Calculated properties

trigonal S3Se5Sn3Ti (space group P3m1, no. 156)
functional: r2SCAN
remark: doubtful
electron band mass: 0.83 m0

polar orthorhombic zirconium dioxide, biaxially strained by -3% in the (001) plane, cell otherwise fixed
functional: GW (G₀W₀@PBE)
theoretical electronic band gap: 5.42 eV
measured: unstrained ZrO2 (P21/c): band gap = 5.5 eV

monoclinic ordered PdNiSi0.5Ge1.5 (space group Pm, no. 6), +3% (001) biaxial strain
functional: rVV10
average DOS within approximately ±0.2 eV of the Fermi level: 0.280 states/eV per atom

orthorhombic calcium magnesium oxide (space group Imma, no. 74)
functional: rigid-ion Morse (force field)
energy difference ΔE with respect to the P4/mmm ordered configuration: -39.27 meV atom⁻¹

trigonal ordered Si0.5Sn0.5 (space group P3m1, no. 156), -1.5% (0001) biaxial strain
functional: PBEsol
average DOS within approximately ±0.2 eV of the Fermi level: 0.187 states/eV per atom

InAlGaN3 (space group Cm)
functional: r²SCAN+D3(BJ)
theoretical electronic band gap: 1.61 eV

orthorhombic AuCuO (gold copper oxide) (space group Cmme, no. 67)
functional: WC
theoretical electronic band gap: 0.17 eV

monoclinic ordered Mg0.25Cd0.25Zn0.5O (space group Cm, no. 8), -1% (001) biaxial strain
functional: PBE+D4
hole effective mass (harmonic mean over directions): 0.537 m0

tetragonal ordered Zr1.5Ti1.5InC (space group P-4m2, no. 115), +0.75% (001) biaxial strain
functional: r2SCAN
average DOS within approximately ±0.2 eV of the Fermi level: 0.623 states/eV per atom

GeHgSe3, free-standing 2D crystal
functional: PBEsol
average nearest-neighbour interatomic distance: 2.632 angstrom
geometric thickness (center to center of the outermost atoms): 6.500 angstrom
lattice parameter along the a axis: 3.740 angstrom

hexagonal NiSe (space group P63/mmc)
functional: rev-vdW-DF2
remark: doubtful
energy relative to the P4/nmm phase: -44.94 meV atom⁻¹

vacancy-ordered double perovskite rubidium hexachlorotitanate (space group Fm-3m, no. 225)
functional: PBEsol
average volume per atom: 26.9 A^3/atom
measured: volume = 27.13 Å³/atom (diffraction)

cubic Mo-Cd compound MoCd6 (space group Fm-3m, no. 225)
functional: TPSS
largest local magnetic moment (spin contribution): 0.199 Bohr magnetons

orthorhombic GeO4Ti (space group Cmmm, no. 65)
functional: rSCAN
average volume per atom: 9.9 A^3/atom

monoclinic ordered Sn0.5Si0.5O2 (space group P21, no. 4)
functional: PBEsol
theoretical minimum direct energy gap: 2.568 eV

inverse spinel MgGa2O4 (space group Imma)
functional: r2SCAN
theoretical electronic band gap: 3.45 eV

rhombohedral BFO, pressure: 2.5 GPa
functional: r2SCAN
largest local magnetic moment (spin contribution): 3.736 Bohr magnetons
measured: BiFeO3 (R3c) at ambient pressure: ordered moment = 3.8 μB (for Fe, approximate)

tetragonal LaInSb (lanthanum indium antimonide) (space group I41md, no. 109)
functional: PBE
average volume per atom: 31.6 A^3/atom

cubic AlB3N4 (space group P-43m, no. 215), uniaxially strained by +3% along [111]
functional: SevenNet-0 (machine-learned potential)
average volume per atom: 7.2 A^3/atom

Zn2SeTe (space group R3m)
functional: PET-OMat-S (machine-learned potential)
remark: without LO-TO splitting
highest phonon wavenumber at q = 0 (without LO–TO splitting): 197 cm⁻¹

SiGe (space group P63/mmc)
functional: r2SCAN
mean carrier speed at the Fermi energy: 12.21 10⁵ m/s

hexagonal K5NaSe3 (potassium sodium selenide) (space group P-62m, no. 189)
functional: PBEsol
heat of formation: -0.91 eV/atom

Sr2HfTiO6 (space group Fm-3m), +2.4% biaxial strain in the (001) plane
functional: PBE
remark: doubtful
hole effective mass (harmonic mean over directions): 1.315 m0
strain energy per atom: 15.37 meV atom⁻¹

AgNi2Al (space group F-43m), at 6 GPa
functional: optB88-vdW
average volume per atom: 12.7 A^3/atom